{"formula": "MnNi2CoB2", "sg": "Cm", "xc": "PBEsol", "density of electronic states g(E) within roughly 0.2 eV on either side of the Fermi level [states/eV per atom]": 0.889, "spin polarization around the Fermi energy [%]": -28.88, "maximum local spin moment [Bohr magnetons]": 2.192}
{"formula": "ordered GeSe0.5Te0.5", "sg": "P3m1", "case": "-0.75% [11-20] uniaxial strain", "xc": "PBEsol", "V/N [Å^3/atom]": 24}
{"formula": "Ge2BiSbSe5", "sg": "R3m", "xc": "rVV10", "V/N [Å^3/atom]": 28}
{"formula": "W3Ag", "sg": "P2/m", "case": "P = 7.5 GPa", "xc": "rev-vdW-DF2", "V/N [Å^3/atom]": 16}
{"formula": "CuSbBiS", "sg": "P4/nmm", "case": "P = 3 GPa", "xc": "PBEsol", "V/N [Å^3/atom]": 21}
{"formula": "CoAl3", "sg": "R-3m", "xc": "PBE", "density of electronic states g(E) within roughly 0.2 eV on either side of the Fermi level [states/eV per atom]": 0.501, "Fermi-surface average of vF [10⁵ m/s]": 5.196, "spin polarization around the Fermi energy [%]": -22.04, "maximum local spin moment [Bohr magnetons]": 0.614, "Drude plasma energy ħω_p averaged over directions [eV]": 6.134, "in-plane Drude plasma frequency [eV]": 6.368}
{"formula": "zinc blende Si0.5Ge0.5", "xc": "optB88-vdW", "speed of sound (longitudinal, polycrystalline) [km s⁻¹]": 6.214, "transverse acoustic velocity vT in polycrystalline form [km s⁻¹]": 3.851, "θD^el [K]": 450.0}
{"formula": "ordered PbGe0.5Sn0.5", "sg": "P3m1", "xc": "r2SCAN", "V/N [Å^3/atom]": 35}
{"formula": "In3Cu5O4", "sg": "Pm", "case": "P = 1.5 GPa", "xc": "MACE-MPA-0 (machine-learned potential)", "V/N [Å^3/atom]": 16}
{"formula": "InAl2P3", "sg": "Cmc21", "xc": "PBE", "longest Al bond length in the first coordination shell [Å]": 2.397}
{"formula": "ordered In0.5Ga0.5Sb", "sg": "P3m1", "case": "+1.5% [1-100] uniaxial strain", "xc": "PBE", "frequency of the lowest Γ-point optical mode (negative values denote imaginary frequencies) [1/cm]": 31.95}
{"formula": "Ti2CoCu", "sg": "Pm", "xc": "PBEsol", "V/N [Å^3/atom]": 13}
{"formula": "Sc2InN3", "sg": "C2/m", "case": "+0.75% uniaxial strain along [001]", "xc": "PBEsol", "calculated bandgap [eV]": 0.9}
{"formula": "CoNiCu2", "sg": "P3m1", "case": "biaxially strained by -0.8% in the (0001) plane", "xc": "LDA", "net magnetic moment μ [Bohr magnetons per atom]": 0.4}
{"formula": "CoNi4Cu5", "sg": "P-6m2", "case": "P = 20 GPa", "xc": "PBEsol", "remark": "doubtful", "net magnetic moment μ [Bohr magnetons per atom]": 0.1}
{"formula": "CoCu", "sg": "C2/m", "case": "+3.38% shear deformation between [001] and [010]", "xc": "PBE", "mean nearest-neighbour distance [Å]": 2.440, "minimum first-shell distance around Cu [Å]": 2.458, "longest Cu bond length in the first coordination shell [Å]": 2.644}
{"formula": "Ir7Pt", "sg": "Cmmm", "case": "biaxially strained by -1.2% in the (010) plane", "xc": "r2SCAN", "longest Pt bond length in the first coordination shell [Å]": 2.737, "strain component in the direction normal to (010) [%]": 1.050}
{"formula": "Rh2CoPtAl4", "sg": "Cmmm", "xc": "r2SCAN", "V/N [Å^3/atom]": 13}
{"formula": "FeCoPd", "sg": "P3m1", "case": "+1% [0001] uniaxial strain", "xc": "PBEsol", "a-axis length [Å]": 2.621, "c-axis length [Å]": 6.235, "density ρ [g/cm³]": 9.898, "mean nearest-neighbour distance [Å]": 2.495, "minimum first-shell distance around Fe [Å]": 2.432, "longest Fe bond length in the first coordination shell [Å]": 2.636}
{"formula": "Mn3Ni", "sg": "Pm-3m", "xc": "PET-OMat-S (machine-learned potential)", "compression modulus [GPa]": 160}
{"formula": "tungsten (W)", "sg": "Im-3m", "xc": "AM05", "density of electronic states g(E) within roughly 0.2 eV on either side of the Fermi level [states/eV per atom]": 0.449, "Fermi-surface average of vF [10⁵ m/s]": 8.396}
{"formula": "TaCoNi2Al2", "sg": "Amm2", "xc": "MACE-MPA-0 (machine-learned potential)", "remark": "doubtful: it relaxed to a cell whose proportions differ from the given one's by over 8%", "frequency of the lowest Γ-point optical mode (negative values denote imaginary frequencies) [1/cm]": 54.70}
{"formula": "BaMgFeH6", "sg": "F-43m", "xc": "PBEsol", "V/N [Å^3/atom]": 11}
{"formula": "ordered CsSnCl1.5Br1.5", "sg": "P-4m2", "xc": "PET-OMAD-S (machine-learned potential)", "V/N [Å^3/atom]": 36}
{"formula": "ZrSSe", "sg": "P3m1", "xc": "PBE0", "calculated bandgap [eV]": 1.7, "experiment": "ZrSSe (alloy, P-3m1): band gap = 1.32 eV (optical absorption)"}
{"formula": "Co3Ge2", "sg": "P-6m2", "xc": "r2SCAN", "net magnetic moment μ [Bohr magnetons per atom]": 0.6}
{"formula": "Ti3NbO8", "sg": "P2/m", "case": "biaxially strained by -3% in the (100) plane", "xc": "PBE", "strain component in the direction normal to (100) [%]": 3.522}
{"formula": "cubic NaTaO3", "sg": "Pm-3m", "case": "at 8 GPa", "xc": "LDA", "remark": "doubtful", "directional harmonic mean hole mass ⟨1/mh*⟩⁻¹ [m_e]": 1.553}
{"formula": "SnBi", "sg": "I-4m2", "case": "(100) biaxial strain, ε∥ = +3.6%, ε⊥ = 0", "xc": "PBE", "density of electronic states g(E) within roughly 0.2 eV on either side of the Fermi level [states/eV per atom]": 0.612, "Fermi-surface average of vF [10⁵ m/s]": 9.793, "strain energy per atom [meV per atom]": 23.99, "mean in-plane stress (negative in compression) [GPa]": 2.927}
{"formula": "Si2GeN4", "sg": "P21/m", "case": "-2% [010] uniaxial strain", "xc": "PET-OMAD-S+D3(BJ) (machine-learned potential)", "strain energy per atom [meV per atom]": 5.980, "uniaxial stress (tension positive) [GPa]": -8.870}
{"formula": "ordered Hf0.5Zr0.5O2", "sg": "P-4m2", "case": "biaxially strained by +4.5% in the (001) plane", "xc": "PBEsol", "strain component in the direction normal to (001) [%]": -1.434}
{"formula": "ordered Y3Sc0.5In0.5N4", "sg": "P2/m", "xc": "PBEsol", "directional harmonic mean hole mass ⟨1/mh*⟩⁻¹ [m_e]": 0.421}